With r2SCAN, we obtain for RhRu2 [C2/c] a DOS near E_F (about ±0.2 eV) of 0.855 states/eV per atom. Calculations on AlGaInO6Sc [Cm] (under uniaxial strain of +1.5% in the [010] direction) with PBEsol yield a unit cell dimension a of 11.71 angstrom, a b lattice parameter of 3.148 angstrom, a c lattice constant of 6.450 angstrom, a density of 5.145 g/cm³, a mean distance to the closest neighbouring atom of 1.922 angstrom and a shortest O–neighbor distance in the first coordination shell of 1.808 angstrom. With rSCAN, we obtain for cubic SrTiO3 [Pm-3m] (+3% uniaxial strain along [111], other dimensions held) a conduction-band effective mass of 0.63 mₑ. Experimentally, SrTiO3 (Pm-3m) has an electron mass of 1.5 mₑ (a cyclotron mass, at a low temperature, by quantum oscillations, on electron-doped single crystals). With optB88-vdW, we obtain for CuGaO4Si [Cc] a calculated E_g^dir of 1.076 eV. Calculations on a sheet of Zr2Se3S with MS2 yield a conduction-band effective mass of 0.42 mₑ. With HSE06@PBE, we obtain for Cd8S5Se3 [Pm] (+1% uniaxial strain along [001]) a calculated E_g^dir of 1.745 eV. Calculations on Co2FeNi [C2/m] (under uniaxial strain of -1.5% in the [010] direction) with EAM (force field) yield a volume of 11 A^3/atom. Calculations on tungsten disulfide [R-3m] with rev-vdW-DF2 yield a ΔE_f of -0.7 eV atom⁻¹. Measurements on WS2 (P63/mmc) find a formation enthalpy of -62 kcal/mol (298 K). Calculations on hexagonal nickel(II) telluride (-3% [0001] uniaxial strain, lateral dimensions fixed) with LDA (remark: without LO-TO splitting) yield a highest Γ-point phonon frequency of 254 cm⁻¹. With PET-OMat-S (machine-learned potential), we obtain for potassium hexafluoromanganate(IV) [Fm-3m] a volume of 16 A^3/atom. With PET-MAD-S 1.6 (machine-learned potential), we obtain for Au5Pd3Sn8 [P-3m1] a volume of 22 A^3/atom. Calculations on CoCs6FeO5 [Cm] with r2SCAN yield a total magnetic moment per atom of 0.1 Bohr magnetons per atom. With RPBE, we obtain for a 2D sheet of molybdenum disulfide (biaxially strained in plane by -1.2%) a VBM depth below vacuum of 5.8 eV. With r2SCAN, we obtain for BrCsI2Sn perovskite [P4/mmm] (Pmmm configuration) a ΔE vs. P4/mmm order of 0.010 meV atom⁻¹. Calculations on O6SnSr2Zr [P4/mbm] with RPBE (remark: doubtful: it includes the strain energy of another functional's geometry) yield a ΔE_f of -2.7 eV atom⁻¹. With PET-OMat-S (machine-learned potential), we obtain for Li2InSb [P4/mmm] (+0.8% biaxial strain in the (001) plane) a strain energy E_s of 0.602 meV atom⁻¹ and a mean biaxial stress (tension positive) of 0.549 GPa. With PBEsol, we obtain for YNbO4 [P-4m2] a ΔE_f of -3.1 eV atom⁻¹. Calculations on selenium [C2/m] (under 2 GPa) with r2SCAN (remark: doubtful) yield a DOS near E_F (about ±0.2 eV) of 0.118 states/eV per atom. Calculations on NbO4P [Cmmm] with SevenNet-l3i5 (machine-learned potential) yield a lowest zone-center optical phonon frequency (negative if imaginary) of 77.57 cm⁻¹. Calculations on GeMoSi [I4mm] with SCAN yield a DOS near E_F (about ±0.2 eV) of 0.092 states/eV per atom. With r2SCAN, we obtain for LaO8ScTa2 [P2] (lattice fixed to that of YScTa2O8) a conduction-band effective mass of 2.90 mₑ. Calculations on Cs2F6Pd [Fm-3m] with HSE06@PBE yield a calculated band gap E_g of 4.5 eV. Calculations on Ta2NbN3 [P-62m] with PBE yield a unit cell dimension a of 5.233 angstrom, a c lattice constant of 2.918 angstrom, a density of 11.92 g/cm³ and a mean distance to the closest neighbouring atom of 2.098 angstrom. Calculations on O4RuW [P-42_1m] (+3% (001) biaxial strain, out-of-plane dimension fixed) with PBEsol yield a mean biaxial stress (tension positive) of 17.09 GPa.